Compound	Symmetry	Case	Functional	Remark	Result	measured
ordered InSb₀.₂₅P₀.₇₅	P4̄3m	-	DFT (LDA)	-	formation energy -0.14 eV/atom	-
CrB-type NbB	-	(001) surface, film 7.9 angstroms in thickness	DFT-PBEsol	-	surface energy 3.57 J/m2	-
ZrP₂	Pnma	-	DFT-PBEsol	-	volume 16.2 Å³/atom	volume 16.69 Å³/atom (diffraction)
Co₂TiHfSb₂	R3m	(112̄0) surface, film 8.4 angstroms in thickness	DFT-r2SCAN	-	ionization potential 4.27 eV	-
ordered Sc₀.₆Al₀.₄N	C2/m	-	SevenNet-0 (machine-learned potential)	-	volume 10.4 Å³/atom	-
ordered InSe₀.₅S₀.₅	R3m	atomically thin sheet, 4L	HSE06@PBE	-	theoretical band gap 1.28 eV	-
PdPt₂IrSi₄	Pm	neutral Si vacancy (VSi) (site 3 of 4), biaxial ε_∥ = +2%, (001) plane in the ordered lattice's basis, cell size 32 atoms, μ_i at pure-element values	DFT (LDA)	doubtful: it includes the strain energy of another functional's geometry	formation energy 3.01 eV	-
PdAu3	-	(111) film, about 9 Å thick, with Cu for the outermost Au	DFT-PBEsol	-	work function 4.75 eV	-